{"formula": "YB4", "sg": "P4/mbm, no. 127", "expt.": "volume 10.16 Å³/atom (diffraction)", "xc": "MACE-MPA-0 (a learned potential that was trained on PBE), at its own relaxed structure and not DFT's", "volume per atom [Å^3/atom]": 10.2}
{"formula": "layered perovskite Sr2TiO4", "expt.": "volume 13.58 Å³/atom (diffraction)", "xc": "r²SCAN", "volume per atom [Å^3/atom]": 13.6}
{"formula": "zinc-blende ZnS", "sg": "F-43m, no. 216", "case": "on the r2SCAN structure", "expt.": "electronic permittivity 5.13", "xc": "r²SCAN with independent particles and G0W0's gap", "electronic part of the relative permittivity (ε_el)": 5.03}
{"formula": "Hg2SO4", "sg": "P2/c, no. 13", "expt.": "formation enthalpy -743.09 kJ/mol (298 K)", "xc": "HSE06+D3", "formation energy per atom [eV per atom]": -1.02}
{"formula": "L12 Zr3Al", "expt.": "volume 21.18 Å³/atom (diffraction)", "xc": "rev-vdW-DF2", "volume per atom [Å^3/atom]": 20.6}
{"formula": "monoclinic TlGaSe2", "xc": "revTPSS", "formation energy per atom [eV per atom]": -0.57}
{"formula": "B2 TiRu", "expt.": "volume 14.47 Å³/atom (diffraction)", "xc": "revPBE", "volume per atom [Å^3/atom]": 14.8}
{"formula": "β-MgMoO4", "expt.": "formation enthalpy -329.9 kcal/mol (298 K)", "xc": "rev-vdW-DF2", "formation energy per atom [eV per atom]": -2.44}
{"formula": "Na2O2", "sg": "P-62m, no. 189", "expt.": "formation enthalpy -510.9 kJ/mol, or -1.324 eV/atom (298 K)", "xc": "r²SCAN", "formation energy per atom [eV per atom]": -1.20}
{"formula": "SnGeS3", "sg": "P21/c, no. 14", "expt.": "volume 24.47 Å³/atom (diffraction)", "xc": "rev-vdW-DF2", "volume per atom [Å^3/atom]": 24.5}
{"formula": "KEuGeS4", "sg": "P21, no. 4", "xc": "vdW-DF2", "spin moment of europium [μ_B]": 6.42}
{"formula": "ThSi", "sg": "Pnma, no. 62", "expt.": "a = 7.88, b = 4.15, c = 5.89 Å (diffraction, on the paper's own axes)", "xc": "vdW-DF2", "lattice constant a [angstrom]": 7.996, "b lattice parameter [angstrom]": 4.404, "length of lattice vector c [angstrom]": 6.047}
{"formula": "monoclinic SrAl2O4", "expt.": "volume 13.71 Å³/atom (diffraction)", "xc": "B3LYP", "volume per atom [Å^3/atom]": 14.1}
{"formula": "Cs2SO4", "sg": "Pnma, no. 62", "xc": "MS2", "calculated bandgap [eV]": 5.83}
{"formula": "hexagonal Pr2O3", "expt.": "band gap 3.8 eV (hexagonal)", "xc": "B3LYP", "remark": "4f levels left out", "calculated bandgap [eV]": 5.54}
{"formula": "ThOSe", "sg": "P4/nmm, no. 129", "xc": "r²SCAN0", "formation energy per atom [eV per atom]": -3.37}
{"formula": "millerite (NiS)", "expt.": "formation enthalpy -82 kJ/mol (millerite, 298.15 K)", "xc": "GGA-PBE", "formation energy per atom [eV per atom]": -0.36}
{"formula": "LiFePO4", "sg": "Pnma", "expt.": "formation enthalpy -1616 kJ/mol (high-temperature drop calorimetry)", "xc": "revPBE", "formation energy per atom [eV per atom]": -1.81}
{"formula": "galena (PbS)", "sg": "Fm-3m", "expt.": "refractive index 4.1 (rock salt, 300 K)", "xc": "HSE", "remark": "of the electrons alone, at long wavelengths", "refraction index": 3.61, "linear birefringence": 0.000}
{"formula": "crednerite (CuMnO2)", "expt.": "ordered moment 3.03 μB (for Mn, roughly, at 4 K, by neutron diffraction, on a powder)", "xc": "vdW-DF3-opt2", "spin moment of manganese [μ_B]": 3.07}
{"formula": "beryllonite (NaBePO4)", "sg": "P21/c", "xc": "revPBE+D3", "calculated bandgap [eV]": 6.01}
{"formula": "Zr5Ge3", "sg": "P63/mcm, no. 193", "expt.": "a = 7.99 Å (Mn5Si3 type, at 31.2% Ge)", "xc": "optB86b-vdW", "lattice constant a [angstrom]": 8.053, "length of lattice vector c [angstrom]": 5.583}
{"formula": "Tl2Hg3Te4", "sg": "C2/c, no. 15", "case": "on the r2SCAN+rVV10 structure", "expt.": "optical gap 0.9 eV (at an unstated temperature)", "xc": "G0W0@PBE", "calculated E_g (direct) [eV]": 1.22}
{"formula": "tausonite (SrTiO3)", "xc": "HSEsol", "remark": "the highest polar mode's", "ω_TO(Γ) [cm^-1]": 554}
{"formula": "B2 HfCo", "sg": "Pm-3m", "xc": "BLYP", "total magnetic moment per atom [Bohr magnetons per atom]": 0.46}
{"formula": "almandine (Fe3Al2Si3O12)", "xc": "PBE0", "calculated bandgap [eV]": 4.70}
{"formula": "Lu5Sn3", "sg": "P63/mcm, no. 193", "xc": "GGA-PBEsol", "volume per atom [Å^3/atom]": 25.4}
{"formula": "rock-salt SrO", "expt.": "shear modulus 58.7 GPa (300 K, Hill average of single-crystal elastic constants), Young's modulus 143 GPa (cubic, 293 K, polycrystal average from single-crystal data), Poisson's ratio 0.235 (isotropic average of measured elastic constants), C11 170 GPa (rocksalt), C12 43.5 GPa (rock salt, single crystal)", "xc": "HSE06+D3", "shear modulus of a randomly oriented polycrystal [GPa]": 64.2, "tensile modulus (isotropic) [GPa]": 159, "isotropic Poisson's ratio": 0.239, "stiffness matrix element C11 [GPa]": 205, "stiffness matrix element C12 [GPa]": 50.1, "stiffness matrix element C13 [GPa]": 50.1}
{"formula": "K3CdB5O10", "sg": "P21/c, no. 14", "xc": "HSEsol", "remark": "it relaxed far from the starting structure", "calculated E_g (direct) [eV]": 5.59}
{"formula": "half-Heusler LiZnN", "expt.": "formation enthalpy -137 kJ/mol (powder, high-temperature oxide melt drop solution calorimetry)", "xc": "SCAN", "formation energy per atom [eV per atom]": -0.38}
{"formula": "orthorhombic OsB2", "sg": "Pmmn", "expt.": "volume 9.18 Å³/atom (diffraction)", "xc": "PBE+D3", "volume per atom [Å^3/atom]": 9.0}
{"formula": "NaBaP3O9", "sg": "P212121, no. 19", "expt.": "volume 14.02 Å³/atom (diffraction)", "xc": "optB88-vdW", "volume per atom [Å^3/atom]": 14.0}